## MgRuAs (space group P6̄2m)
DFT (PBEsol) results
formation energy: -0.38 eV/atom

## Ta6Fe7 (space group R-3m), (10-11) surface, 4.1 Å film
DFT (PBEsol) results
D(E) averaged from about 0.2 eV below to about 0.2 eV above E_F: 1.221 states/eV per atom
spin polarization near the Fermi level: 0.97 %
highest spin moment of any atom: 2.263 Bohr magnetons

## K₂CdSiTe₄(100) slab (space group I4̄2m), 8.5 Å thin film
EV93 results
EA: 3.16 eV

## InGa4Al3Se8 (space group P3m1), Zn substituting for Al (site 1 of 3), 1 in 12
rVV10 results
remark: doubtful: the moment doesn't fit the electron count, so bands are partly filled on this k-mesh
total magnetization of the cell: 0.550 Bohr magnetons
highest spin moment of any atom: 0.036 Bohr magnetons

## Ta₂TiO₆ (space group P4₂/mnm)
r2SCAN meta-GGA results
unit-cell edge length a: 4.781 Å
unit-cell parameter c: 9.099 Å
density: 8.076 g/cm³
mean nearest-neighbour (NN) spacing: 2.002 Å
shortest interatomic contact: 1.981 Å

## SrAg₂Zn (space group R3m), neutral Ag self-interstitial, 32-atom simulation cell, with respect to the elemental phases
PET-OMAD-S (machine-learned potential) results
energy of formation: 0.01 eV

## BaHfV₂O₈ (space group P3̄m1), O-site N (3-fold site), 4.17% N substitution
DFT (PBEsol) results
unit-cell edge length a: 5.616 Å
unit-cell parameter c: 7.233 Å
mean dopant–nearest-neighbour distance: 1.767 Å
atomic volume change ΔΩ/Ω_0: 0.742 %

## PdNiSn4 (space group P4/mmm), (101) surface, 3.7 Å film
HSE06 hybrid DFT results
computed band-gap energy: 0.00 eV

## TaNbSn(100) slab (space group I4mm), 8.8 Å thin film
HISS+SOC results
remark: doubtful: it includes the strain energy of another functional's geometry
surface energy σ: 2.45 J m-2

## YTi2Co3 (space group P4/mmm), V substituting for Ti, 1 in 8
DFT (PBEsol) results
remark: doubtful: the cells may be in different spin or electronic states, so their differences needn't come from the stated change
substitution energy: 0.60 eV

## TiCu₆Al₆ (space group C2/m)
r2SCAN meta-GGA results
unit-cell edge length a: 9.738 Å
b-axis lattice constant: 8.449 Å
unit-cell parameter c: 4.968 Å

## PbGe2Br6 (space group R-3m), neutral Ge interstitial, 36-atom cell, from the pure elements
rVV10 results
energy of formation: 1.95 eV

## W₂Rh₃Zn(110) slab (space group P4/mmm), 5.9 Å thin film
r2SCAN meta-GGA results
mean nearest-neighbour (NN) spacing: 2.612 Å
slab thickness d between the centres of the outermost atoms: 4.263 Å
shortest interatomic contact: 2.564 Å

## HfZr₂CN₂(110) slab (space group I4/mmm), 9.1 Å thin film
PET-OMAD-S (machine-learned potential) results
surface energy σ: 1.55 J m-2

## PdSnSe₄, sheet
r2SCAN meta-GGA results
EA: 5.16 eV

## Al2B2P3As (space group P3m1)
DFT (PBEsol) results
elastic tensor component C33: 292.9 GPa
elastic tensor component C44: 39.05 GPa
Poisson's ratio (Voigt–Reuss–Hill average): 0.275
calculated Vickers hardness (empirical relation): 8.133 GPa
longitudinal wave velocity of the polycrystalline aggregate: 7.462 km s⁻¹
polycrystalline transverse sound velocity: 4.157 km s⁻¹

## Sc₆ZnBi₂ (space group P6̄2m)
r2SCAN meta-GGA results
unit-cell edge length a: 7.831 Å
unit-cell parameter c: 3.975 Å
density: 5.924 g/cm³
mean nearest-neighbour (NN) spacing: 2.913 Å
shortest interatomic contact: 2.776 Å

## Pb₂PdCl₆(001) slab (space group P2₁/c), 12.1 Å thin film
r2SCAN meta-GGA results
surface energy σ: 0.18 J m-2

## HfTa₆Mo₂ (space group C2/m)
r2SCAN meta-GGA results
unit-cell edge length a: 10.46 Å
b-axis lattice constant: 3.249 Å
unit-cell parameter c: 9.984 Å
density: 15.06 g/cm³
mean nearest-neighbour (NN) spacing: 2.759 Å
lattice parameter β (conventional cell): 108.8 degrees

## Ni6Zn2C (space group Fm-3m), (111) surface, 8.3 Å film
DFT (PBEsol) results
work function φ: 5.26 eV

## Nb2CuAl3 (space group R-3m), neutral Cu-on-Al antisite, 24-atom cell, from the pure elements
PET-OMat-S (machine-learned potential) results
energy of formation: 0.22 eV

## RhPCl2 (space group P3m1), sheet, 2 layers
HSE06+D3 results
remark: doubtful
ionization potential (IP): 7.81 eV

## Mg₂CuAs₂O₈ (space group P1̄)
PBEsol+DMFT results
maximum PM-phase persistent d-shell moment: 0.861 Bohr magnetons
largest equal-time local magnetic moment of any d shell: 0.940 Bohr magnetons

## Sc₃NiCu₂(010) slab (space group Cmmm), 20.2 Å thin film
r2SCAN meta-GGA results
D(E) averaged from about 0.2 eV below to about 0.2 eV above E_F: 0.730 states/eV per atom

## Sc6SiSe5 (space group C2/m), (010) surface, 17.2 Å film
HSE06 hybrid DFT results
computed band-gap energy: 0.00 eV

## CaOF (space group C2/m)
r2SCAN+D3(BJ) results
formation energy: -3.25 eV/atom

## BaMgAl₂Si(100) slab (space group Imm2), 9.0 Å thin film
rev-vdW-DF2 results
remark: doubtful: it includes the strain energy of another functional's geometry
surface energy σ: 0.82 J m-2

## clinopyroxene MgGeO3 (space group C2/c)
HSE06 hybrid DFT results
computed largest E_g near the Fermi energy: 4.590 eV
computed highest occupied to lowest unoccupied eigenvalue gap: 4.590 eV
experiment: MgGeO3 (Pbca): optical gap 5.68 eV (polycrystal, 295 K, diffuse reflectance)

## ZrFe₃Ge₂ (space group P6₃/mmc), neutral vacancy on the Ge sublattice, periodic cell with 36 atoms
r2SCAN meta-GGA results
mean outward relaxation of the nearest neighbours around the defect: -0.458 Å
maximum atomic displacement in the host lattice: 0.491 Å

## SrZn₂InGa(100) slab (space group I4mm), 6.6 Å thin film
r2SCAN meta-GGA results
mean nearest-neighbour (NN) spacing: 2.732 Å
slab thickness d between the centres of the outermost atoms: 4.934 Å
shortest interatomic contact: 2.504 Å

## Mg₂Pb₂Se₃Te (space group P1), neutral vacancy on the Mg sublattice (next to 4 Se and 2 Te), 32-atom simulation cell, with respect to the elemental phases
r2SCAN meta-GGA results
energy of formation: 3.12 eV

## Na₂LaSbTe₄ (space group P2/m)
r2SCAN meta-GGA results
volume: 33.5 A^3/atom